Eu2Os3B5 (C2): calculated and measured properties

### Volume
| source | value | notes |
|---|---|---|
| experiment | 14.34 Å³/atom | diffraction |
| r²SCAN | 14.26 Å³/atom | calculated |
| GGA-PBE | 14.38 Å³/atom | calculated |
| PBE+U | 14.64 Å³/atom | calculated |